First-principles data

With evGW0@r²SCAN, we obtain for Sb2Se2S (C2/m, monoclinic) (remark: doubtful: the gap is so narrow that the bands may be crossed or inverted) a calculated E_g of 0.13 eV. Experiment gives Sb2Se2S (alloy, Pnma) a band gap of 1.25 eV (nanostructure, optical absorption).
With SG4, we obtain for Cu3In2ScO6 (C2/m, monoclinic) (constrained to the Cu3In2AlO6 lattice) a calculated E_g of 1.30 eV.
Calculations on Na2LaScSeS3 (Pm) (-1% biaxial strain in the (010) plane) with r²SCAN50 yield a calculated E_g of 5.28 eV.
Calculations on BaPbO3 (R3m) with OFR2 yield a calculated E_g of 0.00 eV.
With HSE06, we obtain for Hf3CP2 (Immm, orthorhombic) a calculated E_g of 0.00 eV.
Calculations on aluminium antimonide (AlSb) (biaxially strained by +1% in the (111) plane) with HSEsol yield a calculated E_g of 1.61 eV. As measured, unstrained AlSb (cubic, F-43m) has a band gap of 1.62 eV (298 K).
With HISS, we obtain for Ti6AuTe2 (P-62m, hexagonal) a calculated E_g of 0.00 eV.
Calculations on BaSrScSbO6 (Cm) with GGA-PBEsol yield a calculated E_g of 3.64 eV.